compound & space group & system & theory & shear modulus [GPa] & Young's modulus [GPa] & experimental value \\
\hline
YRh3Si2 & Imma & - & r2SCAN & 103 & 262 & - \\
Ba2TaCu3P4 & P42/nnm & - & r2SCAN & 39 & 99 & - \\
Ca2Rh2CuSi3 & Amm2 & - & r2SCAN & 65 & 164 & - \\
dinickel germanide & P-62m & - & r2SCAN & 58.8 & 159 & - \\
TaVW2B6 & I41md & - & r2SCAN & 225 & 551 & - \\
Rb2ReF6 & P-3m1 & - & r2SCAN & 15 & 39 & - \\
PrScSi & I4/mmm & - & PBE & 41 & 102 & - \\
Y2SbO2 & I4/mmm & - & r2SCAN & 36 & 93 & - \\
YAlC & P4/nmm & - & r2SCAN & 77 & 187 & - \\
AlB2-type tantalum diboride & P6/mmm & - & r2SCAN & 205.5 & 507 & shear modulus = 228 GPa (powder), Young's modulus = 550 GPa \\
Ba3Sn2O5(OH)4 & C2/m & - & r2SCAN+rVV10 & 49.5 & 126 & - \\
ZnGaO(PO4) & C2/m & - & r2SCAN & 46 & 117 & - \\
sodium yttrium bromide & P21/c & - & r2SCAN & 9 & 23 & - \\
molybdomenite (lead(II) selenite) & - & - & r2SCAN+rVV10 & 22 & 59 & - \\
Sc2MgGe2 & P4/mbm & - & r2SCAN & 67 & 160 & - \\
Tl3InAs2 & P-1 & - & r2SCAN+rVV10 & 11 & 30 & - \\
Gd2Ru6Zn11 & R-3m & - & r2SCAN & 53 & 137 & - \\
ordered pyrochlore La3Co2Sb3O14 & - & - & r2SCAN+U & 82 & 212 & - \\
ordered Ta0.8Nb0.2As0.4P0.6 & P63/mmc & - & r2SCAN & 119 & 298 & - \\
Cu2ScSnSe4 & Pm & non-spin-polarized & r2SCAN & 26 & 69 & - \\
ThSiSe & I4/mmm & - & r2SCAN & 59 & 147 & - \\
ordered AuIn0.5Ga0.5 & P63/mmc & - & r2SCAN & 8 & 24 & - \\
bismuth fluoride & P63/m & - & r2SCAN & 24 & 63 & - \\
Li2TiO3 & Fddd & - & r2SCAN & 83 & 204 & - \\
Mo6Cr2CN & Fm-3m & - & r2SCAN & 113 & 295 & - \\
NiAs-type barium monoxide & - & - & r2SCAN & 30 & 79 & BaO (rock salt, Fm-3m): shear modulus = 36.7 GPa (280 K, adiabatic, Hill average of single-crystal constants, ultrasonic pulse) \\
Cd2Ti4N3 & P-3m1 & - & r2SCAN & 80.1 & 205 & - \\
Zr2BeSiS & P-6m2 & - & r2SCAN & 101 & 243 & - \\
ZrNi2Zn3 & P6/mmm & - & r2SCAN & 43 & 118 & - \\
Na2NiTi5O12 & Pm & - & r2SCAN+rVV10 & 28 & 76 & - \\
BaRh3In2 & P6mm & non-spin-polarized & r2SCAN & 45 & 117 & - \\
SrBiVO5 & P-1 & - & r2SCAN & 26.7 & 66 & - \\